formula; space group; case; theory; remark; result; measured
pyrite-type SnN2 (001); -; 5.1 Å film; HSE12s; -; ionization potential (IP) 4.67 eV; -
orthorhombic Sn2Ge3SeTe4; Imm2; -; SevenNet-0 (machine-learned potential); -; cell volume per atom 29.4 Å³ per atom; -
monoclinic NaNiO2 (110); P21/c; 11.7 Å film; r2SCAN meta-GGA; -; total magnetic moment per atom 0.25 Bohr magnetons per atom; -
tetragonal MgCdZn2O4; I-42m; neutral Cd vacancy, 32-atom cell; HSE06 hybrid DFT; -; "net spin magnetisation per cell 2 Bohr magnetons; largest single-site spin moment (m_max) 0.433 Bohr magnetons"; -
Ti2V3Si4; P21/c; (100) surface, 12.1 Å film; PBEsol+DMFT; -; "max. long-lived d moment (PM state) 0.299 Bohr magnetons; largest unscreened (instantaneous) d-shell local moment 1.877 Bohr magnetons; quasiparticle mass renormalisation 1.252"; -
Zr3MoAl2N2; P3m1; -; PET-OMat-S (machine-learned potential); -; cell volume per atom 15.7 Å³ per atom; -
tetragonal Y5Pt2Ag; I4/mcm; neutral Pt vacancy, 32-atom cell; r2SCAN meta-GGA; -; DOS near E_F (about ±0.4 eV) 1.014 states/eV per atom; -
TiTaWAl; P4mm; (110) surface, 11.5 Å film; HSE06 hybrid DFT; doubtful: it includes the strain energy of another functional's geometry; γ_surf 2.57 J/m2; -
Zr3Pd2In; P4/mmm; -; PBEsol+DMFT; -; "max. long-lived d moment (PM state) 0.020 Bohr magnetons; largest unscreened (instantaneous) d-shell local moment 0.796 Bohr magnetons; quasiparticle mass renormalisation 1.008"; -
tetragonal Fe6Co2PtNi; P4mm; Mn-on-Fe substitution (next to 4 Fe and 4 Ni), 16.7% Mn; HISS; -; "DOS near E_F (about ±0.4 eV) 0.249 states/eV per atom; spin polarization P close to the Fermi level -26.21 %; net spin magnetisation per cell 23.7 Bohr magnetons; largest single-site spin moment (m_max) 3.723 Bohr magnetons"; -
L12 Ni3Ge (111); Pm-3m; 6.1 Å film; r2SCAN meta-GGA; -; "mean NN distance 2.465 Å; film thickness t from the outermost nuclear positions 4.197 Å; shortest interatomic distance 2.457 Å"; -
In3Se2; R-3m; S substituting for Se, 1 in 14; r2SCAN meta-GGA; -; DOS near E_F (about ±0.4 eV) 0.245 states/eV per atom; -
triclinic MgPb7Se8; P-1; neutral Pb on the Se site (site 3 of 4), 32-atom cell, from the pure elements; HSE06 hybrid DFT; doubtful: it includes the strain energy of another functional's geometry; defect formation enthalpy ΔH_f 3.32 eV; -
FeCo4Ni4; I4/mmm; (001) surface, 6.9 Å film; rev-vdW-DF2; doubtful: it includes the strain energy of another functional's geometry; γ_surf 2.78 J/m2; -
rock salt PuSb; -; -; OFR2; -; "DOS near E_F (about ±0.2 eV) 2.454 states/eV per atom; Fermi velocity averaged over the Fermi surface 0.902 10⁵ m/s; spin polarization P close to the Fermi level 98.41 %; largest single-site spin moment (m_max) 4.994 Bohr magnetons"; ordered moment = 0.75 μB (single crystal, for Pu, neutron diffraction)
orthorhombic Ir6NiGa5 (001); Immm; 12.7 Å film; PET-OMat-S (machine-learned potential); -; γ_surf 1.31 J/m2; -
Li2MgTiO4; I-4m2; -; rigid-ion Morse (force field); -; cell volume per atom 9.3 Å³ per atom; -
Mg5Au6Ga; C2/m; neutral Ga-on-Mg antisite (next to 8 Au, 2 Ga and 4 Mg), 24-atom cell; revTPSS; doubtful; DOS near E_F (about ±0.4 eV) 0.329 states/eV per atom; -
In4NP2As; P1; Ru substituting for In (site 3 of 4), 1 in 16; mBEEF; doubtful: it includes the strain energy of another functional's geometry; substitutional energy 2.09 eV; -
InGa2Al2P5; Cm; -; MACE-MPA-0 (machine-learned potential); -; elastic-constant Debye temperature T_D 403.9 K; -
Sr2CaAg2; P4/mbm; neutral Ag-on-Ca antisite, 30-atom cell; AM05; -; DOS near E_F (about ±0.4 eV) 0.629 states/eV per atom; -
tetragonal TaPdZn2; P4/mmm; neutral Zn on the Ta site, 32-atom cell, from the pure elements; DFT (PBEsol); -; defect formation enthalpy ΔH_f 0.33 eV; -
tetragonal Ti5CuSb2; I4/mcm; Hf-on-Ti substitution (6-fold site), 10% Hf; r2SCAN meta-GGA; -; DOS near E_F (about ±0.4 eV) 1.056 states/eV per atom; -
triclinic SbP; P-1; neutral P interstitial, 36-atom cell; HSE06+D3(BJ); -; DOS near E_F (about ±0.4 eV) 0.140 states/eV per atom; -
monoclinic VTaO4; P21/c; -; DFT (PBEsol); -; incompressibility 233 GPa; -
monoclinic Ge7Si4C; Cm; neutral Ge vacancy (site 4 of 7), 36-atom cell; r2SCAN meta-GGA; -; maximum displacement of a host atom from its unrelaxed position 0.582 Å; -
orthorhombic NbW3Mo8; Cmmm; vanadium-on-Mo substitution (next to 6 Mo and 2 Nb), 12.5% V; DFT (PBEsol); -; DOS near E_F (about ±0.4 eV) 0.541 states/eV per atom; -
orthorhombic SiO2; Ama2; H-on-O substitution (site 1 of 3), 1 in 32; HSE06 hybrid DFT; -; substitutional energy 7.03 eV; -
hexagonal YbAuSb; P63mc; -; DFT (PBEsol); -; ΔH_f -0.81 eV/atom; -
VAu6Ag; P4/mmm; neutral Au-on-V antisite, 32-atom cell, from the pure elements; r2SCAN+rVV10; doubtful: it includes the strain energy of another functional's geometry; defect formation enthalpy ΔH_f 0.01 eV; -
orthorhombic Zn4S2SeTe; Pmm2; -; revTPSS; -; "calculated largest energy gap near the Fermi level 1.122 eV; calculated ε(lowest unoccupied) − ε(highest occupied) 1.122 eV"; -
HfRuPtSi2; I-4m2; neutral Ru-on-Pt antisite, 45-atom cell, from the pure elements; HSE06 hybrid DFT; doubtful: it includes the strain energy of another functional's geometry; defect formation enthalpy ΔH_f 0.08 eV; -